Computed values

When B1 YS is calculated with DFT-PBEsol, the electronic density of states near the Fermi level (within about 0.2 eV) is 0.436 states/eV per atom, the avg. Fermi velocity v_F is 9.030 10⁵ m/s, the direction-averaged Drude plasma frequency is 6.731 eV and the ρ × λ (directional average) is 10.11 10⁻¹⁶ Ω m².
When 1T-HfSe2 in P-3m1 is calculated with PBE+SOC (remark: doubtful: it includes the strain energy of another functional's geometry), the formation enthalpy is -1.32 eV atom⁻¹.
We ran DFT-PBE on NbScO₄ in Cmmm, no. 65 (sheared by +6.75% between the [001] and [100] axes) and found that its effective mass of electrons is 0.89 m0.
We ran MACE-MPA-0 (machine-learned potential) on KMo2S6 in Fd-3m and found that its volume is 25.3 Å³/atom.
We ran DFT (LDA) on TiZrPb₂O₆ in R3m, no. 160 (biaxially strained by +0.8% in the (0001) plane) and found that its effective mass of electrons is 1.28 m0.
We ran DFT-PBEsol on Co₈NbAl₂Ag in P3m1, no. 156 and found that its formation enthalpy is -0.11 eV atom⁻¹.
When HfZrTaN3 in P21/m is calculated with revTPSS, the theoretical band gap is 0.00 eV.
We ran DFT-PBE on Ga₂Ni₂YC in I4/mmm, no. 139 and found that its theoretical band gap is 0.00 eV.
We ran DFT-PBE on K2HI in P4/mmm (at 1 GPa) and found that its theoretical minimum vertical band gap is 2.976 eV.
We ran DFT (LDA) on mitrofanovite Pt3Te4 in R-3m (+0.8% biaxial strain in the (0001) plane) and found that its volume is 23.1 Å³/atom. As measured, unstrained Pt3Te4 (R-3m) has a volume of 23.21 Å³/atom (diffraction).
When SnWO₄ in P4/mmm, no. 123 (biaxially strained by -2.4% in the (110) plane) is calculated with PET-OMAD-S (machine-learned potential), the volume is 10.1 Å³/atom. Experimentally, unstrained SnWO4 (Pnna) has a volume of 13.65 Å³/atom (diffraction).
When a 2D form of GeSb₂S₂Te₂ (under an in-plane biaxial strain of -0.8%) is calculated with HSE06@PBE, the theoretical band gap is 1.32 eV.
We ran DFT-r2SCAN on ZnHgSTe in P3m1, no. 156 (biaxially strained by +0.75% in the (0001) plane) and found that its volume is 27.6 Å³/atom.
We ran PET-MAD-S 1.6 (machine-learned potential) on ordered In₀.₅Ga₀.₅As in R-3m, no. 166 and found that its volume is 20.9 Å³/atom.
We ran GFN1-xTB (tight binding) on Al₃GaIn₃P₇ in R3m, no. 160 and found that its lowest zone-center optical phonon frequency (negative if imaginary) is 31.91 cm^-1.
When ordered HgS₀.₅Te₀.₅ in P3m1, no. 156 is calculated with PET-MAD-S 1.6 (machine-learned potential), the K_0 is 43 GPa.
We ran DFT-PBE on MoTiSi in P-62m, no. 189 (using the TiCoSi cell parameters) and found that its theoretical band gap is 0.00 eV.
When PbAsO₃ in Fm-3m, no. 225 (P = 4 GPa) is calculated with DFT-PBEsol, the theoretical minimum vertical band gap is 1.211 eV.
When a sheet of GeSe2 is calculated with DFT-r2SCAN, the electron affinity (EA) is 5.72 eV.
When L12 AlPt₃ (biaxially strained by -0.8% in the (001) plane) is calculated with AM05, the theoretical band gap is 0.00 eV.
When CdMnTe2 in P4/mmm is calculated with DFT-PBE (remark: not the ground state), the volume is 27.1 Å³/atom.
When fcc Sn is calculated with PW91, the volume is 28.1 Å³/atom. Experiment gives Sn (I41/amd) a volume of 27.06 Å³/atom (298 K, diffraction).
When ZrHfCo₄Si₄ in Cmmm, no. 65 is calculated with PET-OMat-S (machine-learned potential), the lowest zone-center optical phonon frequency (negative if imaginary) is 98.27 cm^-1.
When In3GaP4 in R3m is calculated with DFT-r2SCAN (remark: doubtful: it includes the strain energy of another functional's geometry), the formation enthalpy is -0.37 eV atom⁻¹.
We ran DFT-PBE on Tl2Te5 in I4/m and found that its theoretical band gap is 0.00 eV.
When B6N5As in R32 is calculated with rev-vdW-DF2, the effective mass of electrons is 0.74 m0.
When MoSSe in P-6m2, no. 187 (-0.8% uniaxial deformation along [1-100]) is calculated with DFT (LDA), the strain energy is 0.763 meV/atom and the uniaxial stress σ (positive in tension) is -1.691 GPa.
We ran SCAN on ordered Ge₀.₅Si₀.₅O₂ in Cmmm, no. 65 (using the SnSiO₄ cell parameters) and found that its effective mass of electrons is 0.24 m0.
We ran DFT-PBE on Cd₇S₃Se₂Te₂ in Imm2, no. 44 (biaxially strained by -1% in the (010) plane) and found that its theoretical band gap is 0.33 eV.
When wurtzite ZnO in P63mc is calculated with SevenNet-l3i5 (machine-learned potential), the volume is 12.4 Å³/atom. As measured, it has a volume of 11.90 Å³/atom (293 K, diffraction).
When WSiC₂ in P3m1, no. 156 is calculated with DFT-PBE, the formation enthalpy is 0.21 eV atom⁻¹.
When BiSr in Cmcm, no. 63 (P = 6 GPa) is calculated with DFT-PBEsol, the longest Sr–X distance (X = first-shell neighbor) is 3.803 angstrom and the relative volume variation is -13.14 %.